| formula | space group | case | functional | volume per atom [Å³/atom] | experiment |
|---|---|---|---|---|---|
| EuHo₂SSe₃ | Pnma | - | PBE+U | 26.5 | - |
| CaCu5-type YCu₅ | - | (0001) in-plane biaxial strain of -1% | PET-OMat-S (machine-learned potential) | 14.7 | unstrained YCu5 (P6/mmm): volume 14.76 Å³/atom (diffraction) |
| jacutingaite (Pt₂HgSe₃) | - | - | DFT (PBE) | 22.1 | Pt2HgSe3 (C2/m): volume 23.82 Å³/atom (diffraction) |
| Ti₃Ta₂Nb₃C₄ | P3m1 | (0001) in-plane biaxial strain of +2.4% | r2SCAN meta-GGA | 14.2 | - |
| MgCdPI | P3m1 | - | DFT-LDA | 29.3 | - |
| CaGa₂H₂ | P-3m1 | - | PET-OMat-S (machine-learned potential) | 14.4 | - |
| Hf2RuNi | P4/mmm | -1% biaxial strain in the (001) plane | DFT (PBE) | 16.5 | - |
| tungsten silicide | P6/mmm | - | DFT (PBEsol) | 13.7 | WSi2 (I4/mmm): volume 13.48 Å³/atom (diffraction) |
| Mg₂MnAlO₅ | Ima2 | - | PBE+U | 10.6 | - |
| ordered MoS₀.₅Se₀.₅Te | P-6m2 | P-6m2-ordered, unlike-pair fraction 14% | rev-vdW-DF2 | 22.2 | - |
| Nb₂VN₃ | P-6m2 | - | DFT (PBEsol) | 9.9 | - |
| SrMnTiSe₄ | Imma | (001) in-plane biaxial strain of +3% | DFT (PBEsol) | 25.7 | - |
| ordered Hf₀.₂₅Zr₀.₂₅Ti₀.₅O₂ | I-4m2 | - | DFT (PBEsol) | 12.1 | - |
| Cr3Fe3Ni2C2 | P-4m2 | -1.6% uniaxial strain along [110] | PET-OMat-S (machine-learned potential) | 10.5 | - |
| Ag₅CuSn₂ | P2₁/m | - | DFT (PBEsol) | 17.5 | - |
| Hf₂Zr₃TaN₆ | P3m1 | (0001) in-plane biaxial strain of -3% | AM05 | 10.9 | - |
| tungsten hemicarbide | P-31m | (0001) in-plane biaxial strain of -1.5% | DFT (PBEsol) | 12.2 | - |
| Cr2SO4F2 | C2/c | - | PBE+U | 12.9 | - |
| wurtzite aluminium nitride | P6₃mc | - | PET-OMat-S (machine-learned potential) | 10.6 | volume 10.43 Å³/atom (diffraction) |
| Bi₂Se₃O₁₀ | C2/c | - | PET-MAD-S 1.6 (machine-learned potential) | 14.9 | volume 14.59 Å³/atom (173 K, diffraction) |
| Sb₄N₅ | I4/m | - | DFT (PBEsol) | 14.9 | - |
| YInSc₄Al₂N₈ | Cm | - | DFT (PBE) | 14.1 | - |
| Sc₂V₂NiCu | P4/mmm | - | PET-OMat-S (machine-learned potential) | 15.8 | - |
| Fe2Pt2Pd3 | I4/mmm | - | DFT (PBE) | 14.6 | - |
| In₄Ga₂PAs₅ | P3m1 | pressure: 4.5 GPa | DFT-LDA | 23.9 | - |
| ordered Mg₀.₅Zn₀.₅O | P3m1 | (0001) in-plane biaxial strain of +1.5% | DFT (PBE) | 12.6 | - |
| CdSnSiGeO₇ | P1 | (001) in-plane biaxial strain of -1% | DFT (PBE) | 12.8 | - |
| ordered Hf₀.₅Ti₀.₅S₂ | P-3m1 | - | PET-MAD-S 1.6+D3(BJ) (machine-learned potential) | 20.8 | - |
| Ir₂NiSi₆ | I4/mmm | - | r2SCAN meta-GGA | 14.5 | - |
| B2 LiHg | - | uniaxially strained by -0.75% along [110] | DFT (PBEsol) | 17.5 | unstrained LiHg (Pm-3m): volume 17.76 Å³/atom (diffraction) |
| K₃Cl₂Br | P-6m2 | - | DFT (PBE) | 33.9 | - |
| RuCo₃GeSi₃ | R3 | (0001) in-plane biaxial strain of -0.75% | DFT (PBEsol) | 11.5 | - |